Compound	Space group	Case	Theory	Remark	Result
trigonal potassium tellurite (K2TeO3)	P-3	(0001) surface, against: Si	r2SCAN+rVV10	about 0.6 eV more on a face of like energy	ionization energy (IE) calculated with a semilocal XC functional 4.15 eV; EA (semi-local DFT) 0.29 eV
monoclinic Ba4SrH4(CN2)3	C2/m	-	an estimate of Ce³⁺'s light (PBEsol ΔSCF and a learned potential's force constants, scaled to measurement)	-	estimated Ce³⁺ 5d–4f photoluminescence (PL) energy 2.77 eV
hexagonal BeMo2N4	P63/mmc	-	r²SCAN	the magnetic order is undecided	max. atomic moment 0.17 Bohr magnetons; saturation magnetization 0.08 T; absolute spin polarisation at the Fermi level 33 %
Sr2In2S3	I213	-	HSE	-	theoretical minimum vertical gap between the valence and conduction bands 0.76 eV
tetragonal RbKLi2Mn4As4	P4/nmm	-	r²SCAN	-	max. atomic moment 4.06 Bohr magnetons; saturation magnetization 0.00 T; energy gain of the FM state over the most stable alternative spin configuration -388 meV per magnetic atom
orthorhombic potassium cadmium fluoride (KCdF3)	Pnma	-	r2SCAN+rVV10	-	net magnetic moment μ 0.00 μB/atom
hexagonal Ir2TaMo3N3	P63mc	-	r²SCAN	-	net magnetic moment μ 0.00 μB/atom
triclinic Ca15LaHf15AsO48	P1	-	r²SCAN	-	volume per atom 12.8 Å³ per atom
monoclinic RbZn3GaS5	C2	P_S center	the study of a defect (r2SCAN, along one configuration coordinate)	-	total Huang-Rhys (HR) factor of the defect centre 13.1
(H3O)4(N2O5)(NO3)4	C2	-	r2SCAN+rVV10	-	net magnetic moment μ 0.00 μB/atom
NaSr4Ni6Zn2Si	P-3m1	-	r2SCAN+rVV10	-	volume per atom 22.9 Å³ per atom
hexagonal WMoSe2S2	P-6m2	-	the study of doping limits (r2SCAN+rVV10, against HSE06's band edges)	-	VBM-referenced Fermi energy at the hole-doping limit -1.89 eV; n-type doping limit below the conduction band minimum -1.29 eV
trigonal ZrSeS (10-16)	P-3m1	-	r²SCAN	-	specific surface energy 0.33 J m-2
orthorhombic ZrIr (210)	Pnma	-	GGA-PBEsol	-	workfunction 4.20 eV
tetragonal HfZn2Al (110)	P4/mmm	-	r²SCAN	-	workfunction 4.18 eV
orthorhombic Sr5CuIn2	Ima2	-	r²SCAN	-	theoretical band gap Eg 0.00 eV
tetragonal Ba2Sr2CdSc2HfO8Te2	I-4m2	-	r²SCAN	-	density 6.11 g cm⁻³; energy relative to the most stable decomposition products 8 meV atom⁻¹; cohesive energy Ec 5.86 eV per atom
orthorhombic Zn4Be2As3N9	Cmc21	-	HSE	-	theoretical minimum vertical gap between the valence and conduction bands 3.78 eV; theoretical fundamental gap including spin–orbit effects 3.78 eV; density 5.54 g cm⁻³; energy relative to the most stable decomposition products 128 meV atom⁻¹
Zn2Sb3I	C2/c	-	r2SCAN+rVV10	-	Eb (hydrogenic donor) 15.1 meV; effective donor Bohr radius aD 31.3 Å; static relative permittivity εr screening a point charge 15.2
CoGe2O6	P42/mnm	-	r2SCAN+U	-	net magnetic moment μ 0.00 μB/atom
monoclinic arsenic(V) oxide (As2O5)	P21/c	-	HSE	-	net magnetic moment μ 0.00 μB/atom
trigonal Tl2Ag5O6	P-31m	-	r²SCAN	-	volume per atom 15.0 Å³ per atom
trigonal InGaS3	P3c1	scheme: MBD-FI, parts: layers	HSE06+TS (on r2SCAN+rVV10's structures)	-	exfoliation energy per unit area (HSE06+TS-vdW) 22.4 meV/Å^2
CsLi4AlAs2S	Ibam	-	G0W0@r2SCAN	-	theoretical G₀W₀ quasiparticle band gap 2.82 eV
Gd8RhTa7O30(O2)	C2	-	r²SCAN	the magnetic order is undecided	net magnetic moment μ 0.00 μB/atom
rhombohedral PdBi3 (0001)	R-3m	sites: 1	RPA, on RPBE's structures	-	O adsorption energy (RPA) 1.79 eV
trigonal Ni3Ga2GeSi3	P3m1	-	r²SCAN	-	theoretical band gap Eg 0.00 eV
rhombohedral CuZn32Se32 (01-12)	R3m	-	r²SCAN	-	r2SCAN molecular adsorption energy of CH4 -0.09 eV
rhombohedral LiMgScTeO6	R3	-	HSE	-	theoretical band gap Eg 5.11 eV
K8Tl3Zn2F15	I4mm	-	r²SCAN	-	density 4.45 g cm⁻³; cohesive energy Ec 3.69 eV per atom
hexagonal CsC9	P6/mmm	-	r²SCAN	-	net magnetic moment μ 0.00 μB/atom
orthorhombic As2S9	C2221	-	r2SCAN+rVV10	-	ΔEf -0.01 eV per atom